First-principles data

Calculations on Al2Ga3AsSb4 (R3m, no. 160) (-2.4% [0001] uniaxial strain, lateral dimensions fixed) with rev-vdW-DF2 yield an average DOS within approximately ±0.2 eV of the Fermi level of 0.049 states/eV per atom.

Calculations on GaAgSi5 (P4/mmm, no. 123) (at the lattice parameters of AgGaAl5) with hybrid DFT (HSE06) yield an average DOS within approximately ±0.2 eV of the Fermi level of 0.342 states/eV per atom.

Calculations on CuMoNbTi (F-43m, no. 216) ((001) plane strained biaxially by -0.5%) with DFT-PBEsol yield an average DOS within approximately ±0.2 eV of the Fermi level of 0.992 states/eV per atom, a Fermi-surface average of v_F of 3.399 10⁵ m/s, a strain-induced change in total energy of 0.335 meV per atom and a half-trace of the in-plane stress tensor (compression negative) of -0.714 GPa.

With WC, we obtain for Li3Ca2 (P-3m1, no. 164) an average DOS within approximately ±0.2 eV of the Fermi level of 0.843 states/eV per atom, an elastic modulus C11 of 15.85 GPa, an elastic modulus C12 of 17.72 GPa, an elastic modulus C13 of 15.34 GPa, an elastic modulus C33 of 23.57 GPa and an elastic modulus C44 of 12.80 GPa.

With HSE06+D3(BJ), we obtain for 1T-TaSe2 (uniaxial [11-20] strain of -1.6%) an average DOS within approximately ±0.2 eV of the Fermi level of 0.360 states/eV per atom, a Fermi-surface average of v_F of 7.404 10⁵ m/s, a strain-induced change in total energy of 2.743 meV per atom and a σ_uniaxial (tensile > 0) of -2.675 GPa.

Calculations on Ag4PdCu (Pmmm, no. 47) with vdW-DF3-opt1 (remark: doubtful) yield an average DOS within approximately ±0.2 eV of the Fermi level of 0.261 states/eV per atom.

Calculations on WVS3Te (P3m1) with DFT (r2SCAN) yield an average DOS within approximately ±0.2 eV of the Fermi level of 0.258 states/eV per atom, a DOS spin polarization near E_F of -18.40 % and a maximum site-projected spin moment of 1.089 μ_B.

With DFT (r2SCAN), we obtain for CuAuPd2 (P4/mmm, no. 123) an average DOS within approximately ±0.2 eV of the Fermi level of 0.653 states/eV per atom and a Fermi-surface average of v_F of 4.658 10⁵ m/s.

Calculations on Sr2PdCu (R3m) (-3% biaxial strain in the (11-20) plane) with hybrid DFT (HSE06) yield an average DOS within approximately ±0.2 eV of the Fermi level of 0.555 states/eV per atom, a Fermi-surface average of v_F of 5.366 10⁵ m/s, a strain-induced change in total energy of 8.457 meV per atom and a half-trace of the in-plane stress tensor (compression negative) of -1.437 GPa.

Calculations on Cd2Al4Ca3 (P-62m, no. 189) with hybrid DFT (HSE06) (remark: doubtful) yield an average DOS within approximately ±0.2 eV of the Fermi level of 0.344 states/eV per atom.

With hybrid DFT (HSE06), we obtain for AlCuAg2 (Pmmm, no. 47) an average DOS within approximately ±0.2 eV of the Fermi level of 0.236 states/eV per atom and a Fermi-surface average of v_F of 12.72 10⁵ m/s.

Calculations on CaMgAl4 (F-43m) with DFT (r2SCAN) yield an average DOS within approximately ±0.2 eV of the Fermi level of 0.392 states/eV per atom, a Drude ħω_p (rms average over x, y and z) of 6.837 eV and a (ρλ)_avg over directions of 10.11 10⁻¹⁶ Ω m².

Calculations on Mn4ZrHf (F-43m, no. 216) (uniaxial [110] strain of -0.5%) with DFT-PBEsol yield an average DOS within approximately ±0.2 eV of the Fermi level of 1.075 states/eV per atom, a DOS spin polarization near E_F of 36.65 %, a maximum site-projected spin moment of 0.818 μ_B, a strain-induced change in total energy of 0.176 meV per atom and a σ_uniaxial (tensile > 0) of -0.770 GPa.

With hybrid DFT (HSE06), we obtain for Nb3V (Fm-3m, no. 225) (at the lattice parameters of TiNb3) an average DOS within approximately ±0.2 eV of the Fermi level of 1.302 states/eV per atom and a Fermi-surface average of v_F of 5.288 10⁵ m/s.

With DFT-PBEsol, we obtain for GaPdRuTi (I-4m2, no. 119) (at the lattice parameters of ZrRuPdGa) an average DOS within approximately ±0.2 eV of the Fermi level of 0.356 states/eV per atom, a Fermi-surface average of v_F of 5.254 10⁵ m/s, a Drude ħω_p (rms average over x, y and z) of 4.177 eV, a Drude plasma frequency for light polarized in the basal plane of 1.497 eV, a c-axis unscreened plasma energy of 6.918 eV and a (ρλ)_avg over directions of 15.87 10⁻¹⁶ Ω m².

With LDA (VWN), we obtain for cubic TaC an average DOS within approximately ±0.2 eV of the Fermi level of 0.317 states/eV per atom and a Fermi-surface average of v_F of 9.400 10⁵ m/s.

With DFT (r2SCAN), we obtain for Ba4PC (P2/m) an average DOS within approximately ±0.2 eV of the Fermi level of 0.698 states/eV per atom.

Calculations on D019 SnFe3 (P6_3/mmc, no. 194) (uniaxial [1-100] strain of -1%) with hybrid DFT (HSE06) yield an average DOS within approximately ±0.2 eV of the Fermi level of 0.310 states/eV per atom, a DOS spin polarization near E_F of -22.37 %, a maximum site-projected spin moment of 3.066 μ_B, a strain-induced change in total energy of -0.406 meV per atom and a σ_uniaxial (tensile > 0) of -0.067 GPa. In experiments on unstrained SnFe3 (P63/mmc), the ordered moment is 2.27 μB (single crystal, for Fe, 2 K, SQUID saturation magnetisation per Fe).

Calculations on GaFe5 (Cmmm, no. 65) with hybrid DFT (HSE06) yield an average DOS within approximately ±0.2 eV of the Fermi level of 0.284 states/eV per atom, a DOS spin polarization near E_F of -25.81 % and a maximum site-projected spin moment of 3.077 μ_B.

Calculations on CuCdLa2 (P4/mmm, no. 123) with GAM yield an average DOS within approximately ±0.2 eV of the Fermi level of 1.439 states/eV per atom and a Fermi-surface average of v_F of 2.302 10⁵ m/s.

Calculations on PtSrGe3 (I4mm, no. 107) (uniaxial [001] strain of +1.2%) with DFT (r2SCAN) yield an average DOS within approximately ±0.2 eV of the Fermi level of 0.319 states/eV per atom, a strain-induced change in total energy of 0.807 meV per atom and a σ_uniaxial (tensile > 0) of 1.024 GPa.

Calculations on ZnNiSr2N (P4/mmm, no. 123) with vdW-DF3-opt2 yield an average DOS within approximately ±0.2 eV of the Fermi level of 0.702 states/eV per atom.

Calculations on CuTiGe (P4/nmm, no. 129) with OFR2 yield an average DOS within approximately ±0.2 eV of the Fermi level of 0.480 states/eV per atom.

Calculations on CoZr2 (I4/mcm, no. 140) with HISS+SOC yield an average DOS within approximately ±0.2 eV of the Fermi level of 0.715 states/eV per atom.

With optB86b-vdW, we obtain for AgNb8 (I4/mmm, no. 139) an average DOS within approximately ±0.2 eV of the Fermi level of 0.992 states/eV per atom.

Calculations on anti-rutile Ti2N ((110) plane strained biaxially by -1%) with DFT (r2SCAN) yield an average DOS within approximately ±0.2 eV of the Fermi level of 0.449 states/eV per atom, a strain-induced change in total energy of 3.963 meV per atom and a half-trace of the in-plane stress tensor (compression negative) of -5.260 GPa.

Calculations on Hf6TeSe3 (Amm2, no. 38) (+1.5% biaxial strain parallel to (001), zero out-of-plane strain) with r2SCAN+rVV10 yield an average DOS within approximately ±0.2 eV of the Fermi level of 0.336 states/eV per atom, a strain-induced change in total energy of 8.319 meV per atom and a half-trace of the in-plane stress tensor (compression negative) of 3.870 GPa.

With DFT (r2SCAN), we obtain for V2Ta2CN (Imm2, no. 44) an average DOS within approximately ±0.2 eV of the Fermi level of 0.795 states/eV per atom, a Drude ħω_p (rms average over x, y and z) of 3.099 eV and a (ρλ)_avg over directions of 12.59 10⁻¹⁶ Ω m².

Calculations on Sn3Se4Te2 (P-3m1, no. 164) (uniaxial [11-20] strain of -0.8%) with r2SCAN-L yield an average DOS within approximately ±0.2 eV of the Fermi level of 0.168 states/eV per atom.

With r2SCAN+SOC, we obtain for CaLaAuCu (P3m1) an average DOS within approximately ±0.2 eV of the Fermi level of 0.887 states/eV per atom and a Fermi-surface average of v_F of 2.770 10⁵ m/s.

With hybrid DFT (HSE06), we obtain for NbTa2TiC2 (Pm, no. 6) an average DOS within approximately ±0.2 eV of the Fermi level of 0.458 states/eV per atom.

With r2SCAN+rVV10, we obtain for Pt2SiGe3 (P3m1, no. 156) (at the lattice parameters of Sn2SiGe3) (remark: doubtful: a control may not isolate what it is meant to, or may not be quite as described) an average DOS within approximately ±0.2 eV of the Fermi level of 0.437 states/eV per atom.